DFT results

| Formula | Space group | Case | Method | Remark | Result | measured |
|---|---|---|---|---|---|---|
| fluorite-type MgF2 | Fm-3m | at 8 GPa | r2SCAN | - | theoretical band gap 7.76 eV | MgF2 (P42/mnm) at ambient pressure: band gap 12.4 eV (reflectance) |
| BiSbSe3 | - | ultrathin sheet, ε_biax = +2% in plane | HSE06 | - | theoretical lowest direct bandgap 1.434 eV | - |
| PBr3 | P63, no. 173 | - | GLLB-SC | - | hole effective mass mh* harmonically averaged over directions 4.549 m0 | - |
| Co6Ge2Si | P-6 | - | r2SCAN | doubtful: it includes the strain energy of another functional's geometry | ΔEf -0.05 eV/atom | - |
| CuSbBr4 | P2/m, no. 10 | - | LDA | doubtful | hole effective mass mh* harmonically averaged over directions 0.963 m0 | - |
| HfO2 | P42/nmc | - | HSE06@PBE | - | theoretical band gap 6.46 eV | HfO2 (phase not stated): band gap 5.68 eV |
| β-GaS | P63/mmc | - | vdW-DF-C09 | without LO-TO splitting | highest-frequency Γ mode without LO–TO splitting 364 cm⁻¹ | highest zone-centre phonon 360 cm⁻¹ (hexagonal layered, 300 K, Raman spectroscopy) |
| Cs2In2Br3F3 | R3m | +2.4% biaxial strain in the (0001) plane | LDA | - | conduction-band effective mass 0.65 m0 | - |
| InGaS2 | P-6m2 | at 1 GPa | PBE+D3(BJ) | doubtful | low-frequency dielectric constant 9.6 | - |
| Ru2TaSn | Fm-3m, no. 225 | - | PBEsol | - | DOS near EF (about ±0.2 eV) 1.142 states/eV per atom; ⟨vF⟩ 2.137 10⁵ m/s | - |
| CdSnS2 | P4/nmm, no. 129 | - | LDA | - | lowest zone-centre optic mode frequency (negative when imaginary) -46.57 cm⁻¹ | - |
| Li3Ga | Fm-3m, no. 225 | - | PBE | - | average volume per atom 16.2 Å^3/atom | - |
| HfNb3Si4 | Pmmm, no. 47 | - | PBEsol | - | average volume per atom 15.8 Å^3/atom | - |
| Pb2Si2CGe3 | Pm | - | SevenNet-0 (machine-learned potential) | - | lowest zone-centre optic mode frequency (negative when imaginary) 35.97 cm⁻¹ | - |
| Cs2HgTe | Fm-3m, no. 225 | - | GW (G0W0 from LDA) | - | theoretical lowest direct bandgap 2.910 eV | - |
| In4P2AsSb | Cm, no. 8 | - | LDA | - | ΔEf -0.17 eV/atom | - |
| YIn2Ga9N12 | P1, no. 1 | (010) biaxial strain, ε = -3% | PBE | - | hole effective mass mh* harmonically averaged over directions 0.524 m0; energy difference ΔE with respect to the unstrained lattice 21.01 meV atom⁻¹; ⟨σ∥⟩ (tension positive) -8.872 GPa | - |
| SnGeSSe | Pm, no. 6 | (001) biaxial strain, ε = -1% | rev-vdW-DF2 | - | distance from Se to its farthest first-shell neighbor 2.815 Å; strain perpendicular to the (001) plane 0.523 % | - |
| AlAg3 | Pm-3m, no. 221 | - | WC | - | theoretical band gap 0.00 eV | - |
| Mg3MnZn2O6 | P3m1, no. 156 | P3m1 ordered phase, 12% dissimilar pairs | SevenNet-0 (machine-learned potential) | - | average volume per atom 12.6 Å^3/atom | - |
| hexagonal MoP | - | under +3.38% shear between [1-100] and [11-20] | LAK | - | DOS near EF (about ±0.2 eV) 0.376 states/eV per atom; ⟨vF⟩ 6.243 10⁵ m/s; energy difference ΔE with respect to the unstrained lattice 6.237 meV atom⁻¹; stress in shear 3.990 GPa | - |
| ZrTlAlAs2 | P-4m2, no. 115 | keeping the TiTlAlAs2 lattice | PBEsol | - | DOS near EF (about ±0.2 eV) 0.623 states/eV per atom | - |
| In4O4SeS | P-6m2, no. 187 | (0001) in-plane biaxial strain of +1%, no out-of-plane cell relaxation | PBE0 | - | theoretical lowest direct bandgap 0.611 eV | - |
| LuBO3 | Pnma, no. 62 | at a pressure of 3 GPa | PBEsol | doubtful | average volume per atom 9.7 Å^3/atom | LuBO3 (R-3c) at ambient pressure: volume 11.31 Å³/atom (diffraction) |
| SrCaSbI | Pmmm, no. 47 | - | PBEsol | - | theoretical band gap 0.00 eV | - |
| Ge3Sn | P-4m2, no. 115 | - | PBE+SOC | doubtful | DOS near EF (about ±0.2 eV) 0.041 states/eV per atom | - |
| CdS | Fm-3m, no. 225 | keeping the MnS lattice | PBEsol | - | mean distance to the closest neighbouring atom 2.481 Å; mean distance between the cadmium site and the 6 closest atoms 2.481 Å | - |
| CdZnS2 | R3m | -2% biaxial strain in the (0001) plane | HSE06@PBE | - | theoretical lowest direct bandgap 2.215 eV | - |
| Cd4HgZnS6 | Cm, no. 8 | - | GLLB-SC | - | conduction-band effective mass 0.15 m0 | - |
| Mg2H2O3 | - | ultrathin sheet, ε_biax = +0.75% in plane | PET-OMat-S+D3(BJ) (machine-learned potential) | - | lowest zone-centre optic mode frequency (negative when imaginary) 137.8 cm⁻¹ | - |
| CdZnAl4O8 | F-43m, no. 216 | +3% uniaxial deformation along [110] | PBE | - | energy difference ΔE with respect to the unstrained lattice 5.819 meV atom⁻¹; applied uniaxial stress (σ > 0 for tension) 6.137 GPa | - |
| Ru2HgSi | P4/mmm | +2.4% uniaxial strain along [110] | PBEsol | - | average lateral strain -0.795 % | - |